DFT results

PBE gives Pt$_2$CuIn (space group #123) a density of states within about 0.2 eV of the Fermi level of 0.271 states/eV per atom and a mean Fermi velocity of 5.751 10⁵ m/s.

LDA predicts that KO$_3$Cl (space group #62) has a volume of 15.6 Å³/atom. In the lab, it shows a volume of 17.35 Å³/atom (296 K, diffraction).